formula & space group & case & method & remark & result & measured \\
\hline
half-Heusler LiAlSn & - & - & HSE06 & - & computed band gap 0.44 eV & - \\
SrMgSi3 & I-4m2 & - & PBEsol & - & computed band gap 0.00 eV & - \\
Ti6Al2As & P-62m & on the lattice of Ti6Ga2As & PBEsol & - & computed band gap 0.00 eV & - \\
K2NaRhI4Br2 & C2/m & - & HSE06 & - & computed smallest direct gap 2.478 eV & - \\
H2HgF4 & C2/m & at 1.5 GPa & optB88-vdW & without LO-TO splitting & highest zone-center phonon frequency 1909 cm-1 & - \\
BaZn4La & F-43m & - & HSE06 & - & formation energy -0.18 eV/atom & - \\
LaZnInGa2 & Imm2 & - & PBEsol & - & bulk modulus 73 GPa & - \\
RhNi3 & I4/mmm & on the lattice of CoNi3 & PET-OMat-S (machine-learned potential) & - & lowest optical phonon at the zone centre (negative if imaginary) 203.4 cm⁻¹ & - \\
ScTiCo4 & F-43m & - & r²SCAN+rVV10 & - & density of states within about 0.2 eV of the Fermi level 1.038 states/eV per atom & - \\
W2VSi2C5 & P3m1 & - & r²SCAN+SOC & - & density of states within about 0.2 eV of the Fermi level 0.310 states/eV per atom & - \\
RaBaSe2 & R-3m & - & PET-MAD-S 1.6 (machine-learned potential) & - & bulk modulus 35 GPa & - \\
MoGeSi & I4mm & - & TPSS & - & formation energy -0.38 eV/atom & - \\
WCuAl & Fmmm & - & LDA & - & density of states within about 0.2 eV of the Fermi level 0.442 states/eV per atom & - \\
AgAlSe2 & P42/m & - & WC & - & computed smallest direct gap 2.754 eV & AgAlSe2 (I-42d): band gap = 2.55 eV \\
Ba2N2F & C2/c & +2% biaxial strain in the (001) plane & HSE06 & - & volume 20.8 Å³/atom & - \\
kotulskite (PdTe) & P63/mmc & - & r²SCAN+rVV10 & - & volume 21.5 Å³/atom & volume = 21.17 Å³/atom (diffraction) \\
Cs2TeCl4I2 & I4/m & - & r2SCAN & - & formation energy -1.38 eV/atom & - \\
TiS & P-6m2 & - & GFN1-xTB (tight binding) & - & volume 15.7 Å³/atom & TiS (R-3m): volume = 14.86 Å³/atom (diffraction) \\
LiRuF6 & R-3 & - & AM05 & - & volume 13.0 Å³/atom & - \\
chalcopyrite CdSiP2 & - & -1.5% biaxial strain in the (001) plane & PET-OMat-S (machine-learned potential) & - & mean lattice thermal conductivity at 300 K 12.74 W/(m K); lattice thermal conductivity across the c axis at 300 K 13.05 W/(m K); lattice thermal conductivity along the c axis at 300 K 12.12 W/(m K); mean lattice thermal conductivity at 300 K with a single isotope of each element 13.13 W/(m K) & unstrained CdSiP2 (I-42d): thermal conductivity = 13.6 W/(m K) (295 K); unstrained CdSiP2 (chalcopyrite, I-42d): thermal conductivity = 13.6 W/(m K) (single crystal) \\
Pb2SnSe2Te & P-3m1 & +3% biaxial strain in the (10-10) plane & r2SCAN & - & volume 31.4 Å³/atom & - \\
CdSn2Se2Te & P3m1 & - & rev-vdW-DF2 & - & density of states within about 0.2 eV of the Fermi level 0.033 states/eV per atom & - \\
ordered Hf0.5Ti0.5Zn & P4mm & - & OFR2 & - & computed band gap 0.00 eV & - \\
Al2SeSTe & Cc & on the lattice of Ga2SeSTe & HSE06 & - & lowest optical phonon at the zone centre (negative if imaginary) 50.15 cm⁻¹ & - \\
AlIn3N2PAs & P1 & -3% uniaxial strain along [001] & HSE06 & - & longest distance from In to its first shell of neighbours 2.212 Å; mean transverse strain 0.874 % & - \\
ordered PbGe0.5Si3.5 & Imm2 & - & MS2 & doubtful: it includes the strain energy of another functional's geometry & formation energy 0.29 eV/atom & - \\
ordered VI0.25Br1.75 & P3m1 & - & rVV10 & not the ground state & bulk modulus 26 GPa & - \\
ordered In0.75Ga0.25Sb & Pmm2 & - & r²SCAN+D4 & - & volume 33.1 Å³/atom & - \\
Ta3AuZn2 & P4/mmm & - & PET-OMat-S (machine-learned potential) & - & elastic constant C44 112.2 GPa; Poisson's ratio (Hill average) 0.320; longitudinal speed of sound in a polycrystal 4.152 km/s; transverse speed of sound in a polycrystal 2.136 km/s; elastic Debye temperature 279.3 K & - \\
ZrPd8 & I4/mmm & - & PET-OMat-S (machine-learned potential) & - & bulk modulus 161 GPa & - \\
LaYInAl & F-43m & on the lattice of LaYInZn & HSE06 & - & computed band gap 0.00 eV & - \\
ordered Zr2BTe0.5Se0.5 & P-6m2 & - & PBEsol & - & formation energy -1.01 eV/atom & - \\